cubic Ag2O (uniaxial strain ε = +0.75% along [110]) was studied in GGA-PBEsol, where its energy relative to the unstrained cell equals -0.029 meV/atom and its uniaxial stress, positive in tension equals -0.049 GPa.
Within PBEsol+D3(BJ), Al1 Sb1 is found to have an energy of formation of -0.04 eV per atom. Experimentally, it has a formation enthalpy of -50.4 kJ/mol, or -0.2612 eV/atom (298 K, tabulated standard enthalpy).
Au [I4/mmm] was studied in EAM (force field), where its bulk modulus equals 156 GPa. Experimentally, Au (fcc, Fm-3m) has a bulk modulus of 167 GPa (298 K).
A two-dimensional (2D) nanosheet of Bi1 Sb1 Se3 (biaxial in-plane strain ε = +2%) was studied in LDA, where its electron affinity equals 5.36 eV.